r²SCAN predicts that K4GeCS6 (P-62m, #189) has a V/N of 28.3 A^3/atom.
r²SCAN predicts that tetragonal perovskite SrNbO3 (I4/mcm, #140) (at 2.5 gigapascals) has a cell length a of 5.663 angstrom, a lattice parameter c of 8.070 angstrom, a density of 5.864 g/cm³, an average nearest-neighbor distance ⟨dNN⟩ of 2.149 angstrom and a Nb-site bond length averaged over the 6 nearest neighbours of 2.017 angstrom.
HSE06@PBE predicts that BaSrZr2O6 (Imm2, #44) (-3% biaxial strain parallel to (010), zero out-of-plane strain) has a calculated band gap of 5.63 eV.
GGA-PBE predicts that NaAuTe (P6_3/mmc, #194) (uniaxially strained by +1% along [0001], zero transverse strain) has a softest optical mode frequency at q = 0 (negative if unstable) of 15.02 1/cm.
PET-MAD-S 1.6 (machine-learned potential) predicts that BaSr2Nb3O9 (P4/mmm, #123) has a V/N of 13.4 A^3/atom.
LDA predicts that ordered Sn0.25Si0.75O2 (Cmmm, #65) (uniaxial [001] strain of -1.6%) has a cell length a of 6.038 angstrom, a unit-cell parameter b of 6.191 angstrom, a lattice parameter c of 5.550 angstrom, a density of 5.298 g/cm³, an average nearest-neighbor distance ⟨dNN⟩ of 1.792 angstrom and a d_min(Sn–first shell) of 1.967 angstrom.
GGA-PBE predicts that HfNbMo2C2 (P3m1) has a calculated band gap of 0.00 eV.
Experiment gives unstrained BP (zincblende, F-43m) an electronic permittivity of 8.6. GGA-PBE gives zinc-blende BP ((001) in-plane biaxial strain of +0.8%) a softest optical mode frequency at q = 0 (negative if unstable) of 788.7 1/cm and an average electronic part of the relative permittivity of 9.201.
GGA-PBEsol gives YNbCS (R3m, #160) (at 1.5 gigapascals) an electronic DOS in a window of about ±0.2 eV centered on the Fermi energy of 0.273 states/eV per atom and a Fermi-surface average of vF of 3.501 10⁵ m/s.
GGA-PBEsol gives ordered Sn0.125Ge0.125Si0.75 (Pm, #6) (uniaxial [010] strain of +0.75%) a maximum first-shell Ge–neighbour separation r_max of 2.566 angstrom and an average lateral strain of -0.177 %.
GGA-PBE gives KScF4 (I-4m2, #119) (remark: without LO-TO splitting) an ω_max(Γ) of 564 1/cm.
r²SCAN gives InBP2 (R3m, #160) a V/N of 18.3 A^3/atom.
GGA-PBE predicts that MoW3 (Fm-3m) has an electronic DOS in a window of about ±0.2 eV centered on the Fermi energy of 0.523 states/eV per atom.
WC predicts that VFe2Sn (Fm-3m) (remark: not the ground state) has a total magnetic moment per atom of 0.23 μB per atom.
In the lab, unstrained AlSb (F-43m) shows a volume of 28.86 Å³/atom (diffraction). GGA-PBEsol gives AlSb (uniaxial [001] strain of -1.5%) a V/N of 29.0 A^3/atom.
Measurements on Ni (Fm-3m) find a band gap of 0 eV (a metal, no gap). GGA-PBE gives Ni (Fd-3m, #227) a calculated band gap of 0.00 eV.